{"formula": "NaCl-type yttrium antimonide", "xc": "GGA-PBE", "shear modulus of a randomly oriented polycrystal [GPa]": 35.5, "aggregate Young's modulus [GPa]": 89.1, "aggregate Poisson's ratio": 0.254, "elastic stiffness c11 [GPa]": 146, "elastic stiffness c12 [GPa]": 17.9, "elastic stiffness c13 [GPa]": 17.9}
{"formula": "orthorhombic Ba₅In₄Te₄S₇", "sg": "Imm2, No. 44", "case": "using the r2SCAN-rVV10 relaxed structure", "experiment": "band gap = 2.13 eV (optical absorption edge)", "xc": "G0W0@r2SCAN", "computed VBM–CBM gap [eV]": 2.60}
{"formula": "yellow indium(I) chloride", "case": "using the r2SCAN-rVV10 relaxed structure", "xc": "G0W0@HSE06", "computed minimum direct band gap [eV]": 3.38}
{"formula": "orthorhombic BaFe₂Se₃", "sg": "Pnma, No. 62", "experiment": "volume = 24.50 Å³/atom (5 K, diffraction)", "xc": "optB88-vdW", "volume [Å³/atom]": 24.0}
{"formula": "antifluorite magnesium plumbide", "experiment": "C44 = 30.9 GPa", "xc": "revPBE", "elastic stiffness c33 [GPa]": 56.8, "elastic stiffness c44 [GPa]": 24.8, "elastic stiffness c66 [GPa]": 24.8}
{"formula": "SrGa2O4", "sg": "P21/c", "experiment": "static permittivity = 9.2 (ceramic, microwave frequency, sintered at 1275 C)", "xc": "PBE+D3", "static relative permittivity": 10.6}
{"formula": "B2 cesium bromide", "experiment": "zone-centre TO phonon = 73.8 cm⁻¹", "xc": "GGA-PBE", "ω_TO(Γ) [cm-1]": 54.9}
{"formula": "rhombohedral barium orthovanadate", "sg": "R-3m, No. 166", "experiment": "optical gap = 3.57 eV (powder, diffuse reflectance edge)", "xc": "vdW-DF-cx", "computed minimum direct band gap [eV]": 3.92}
{"formula": "chalcopyrite copper iron sulfide", "experiment": "longitudinal speed of sound = 4.72 km/s (tetragonal chalcopyrite, ceramic, 300 K, ultrasonic 5 MHz transducer), transverse speed of sound = 2.536 km/s (tetragonal chalcopyrite, ceramic, 300 K, ultrasonic 5 MHz transducer), Debye temperature = 319 K (tetragonal chalcopyrite, ceramic, 300 K, from elastic constants, derived from ultrasonic sound velocities)", "xc": "rVV10", "longitudinal sound velocity [km s⁻¹]": 5.03, "transverse acoustic velocity [km s⁻¹]": 2.35, "Debye temperature θ_D [K]": 298}
{"formula": "orthorhombic NaSc(SeO₃)₂", "sg": "Pnma, No. 62", "case": "with r2SCAN cell and atomic positions", "experiment": "optical gap = 5.5 eV (298 K, UV-vis diffuse reflectance)", "xc": "G0W0@PBE", "computed minimum direct band gap [eV]": 6.36}
{"formula": "monoclinic lanthanum dititanate", "sg": "P2₁, No. 4", "experiment": "optical gap = 4.0 eV", "xc": "r2SCAN0", "computed minimum direct band gap [eV]": 5.64}
{"formula": "PrAlO3", "sg": "R-3c", "experiment": "volume = 10.78 Å³/atom (diffraction)", "xc": "rVV10", "volume [Å³/atom]": 11.1}
{"formula": "TaCl3", "sg": "C2/m", "xc": "r2SCAN+rVV10", "cohesive energy per atom [eV atom⁻¹]": 4.57}
{"formula": "orthorhombic BaCoF₄", "sg": "Cmc2₁, No. 36", "xc": "DFT-LDA", "formation energy from the elements [eV atom⁻¹]": -2.94}
{"formula": "monoclinic Li₂In₂SiS₆", "sg": "Cc, No. 9", "case": "with r2SCAN cell and atomic positions", "experiment": "band gap = 3.61 eV (powder)", "xc": "HSE06 with spin-orbit coupling", "computed minimum direct band gap [eV]": 3.26}
{"formula": "cubic gallium nitride", "experiment": "GaN (P63mc): formation enthalpy = -37.7 kcal/mol, or -0.817 eV/atom (N2 equilibrium pressure)", "xc": "vdW-DF3-opt2", "formation energy from the elements [eV atom⁻¹]": -0.59}
{"formula": "tetragonal zinc fluoride", "experiment": "a = 4.703, c = 3.134 Å (296 K)", "xc": "OFR2", "a-axis lattice constant [Å]": 4.697, "c-axis length [Å]": 3.124}
{"formula": "Ni2ZrAl", "sg": "Fm-3m", "xc": "revPBE+D3", "formation energy from the elements [eV atom⁻¹]": -0.64}
{"formula": "cubic iridium triarsenide", "sg": "Im-3, No. 204", "xc": "GGA-PBEsol", "shear modulus of a randomly oriented polycrystal [GPa]": 90.2, "aggregate Young's modulus [GPa]": 224, "aggregate Poisson's ratio": 0.242, "elastic stiffness c11 [GPa]": 276, "elastic stiffness c12 [GPa]": 78.4, "elastic stiffness c13 [GPa]": 78.4}
{"formula": "MgCu2-type YFe₂", "experiment": "a = 7.357 Å (Laves phase, X-ray powder diffraction)", "xc": "GGA-PBE", "a-axis lattice constant [Å]": 7.274}
{"formula": "Tl2Hg3Te4", "sg": "C2/c", "xc": "r²SCAN", "formation energy from the elements [eV atom⁻¹]": -0.26}
{"formula": "L12 PdCu3", "sg": "Pm-3m", "experiment": "volume = 12.56 Å³/atom (diffraction)", "xc": "GGA-PBE", "volume [Å³/atom]": 12.9}
{"formula": "orthorhombic zirconium triiodide", "sg": "Pmmn, No. 59", "xc": "HSEsol", "computed minimum direct band gap [eV]": 0.98}
{"formula": "Fe3Si", "sg": "Fm-3m", "experiment": "Debye temperature = 435 K", "xc": "PBE0", "Debye temperature θ_D [K]": 508}
{"formula": "orthorhombic calcium tantalum oxynitride", "sg": "Pmc2₁, No. 26", "xc": "PBE+D3", "a-axis lattice constant [Å]": 7.794, "lattice parameter b [Å]": 5.552, "c-axis length [Å]": 5.667}
{"formula": "rock salt europium selenide", "experiment": "ordered moment = 6.96 μB (NaCl type, for Eu, extrapolated to 0 K)", "xc": "vdW-DF2", "Eu spin moment [μ_B]": 6.84}
{"formula": "orthorhombic lanthanum scandate", "experiment": "a = 5.791, b = 8.095, c = 5.68 Å (diffraction, on the paper's own axes)", "xc": "revTPSS", "a-axis lattice constant [Å]": 5.795, "lattice parameter b [Å]": 8.094, "c-axis length [Å]": 5.681}
{"formula": "CuAl2O4", "sg": "Fd-3m", "experiment": "volume = 9.33 Å³/atom (diffraction)", "xc": "r²SCAN", "volume [Å³/atom]": 9.3}
{"formula": "B2 ScPd", "experiment": "a = 3.283 Å (experimental lattice constant quoted from earlier work)", "xc": "r2SCANh", "a-axis lattice constant [Å]": 3.291}
{"formula": "MnP-type cobalt monophosphide", "xc": "vdW-DF2", "Co spin moment [μ_B]": 0.29}
{"formula": "orthorhombic CeRhAs", "sg": "Pnma, No. 62", "xc": "optB86b-vdW", "formation energy from the elements [eV atom⁻¹]": -1.12}
{"formula": "C15 ScIr₂", "experiment": "volume = 16.53 Å³/atom (diffraction)", "xc": "PBE+D3", "volume [Å³/atom]": 16.4}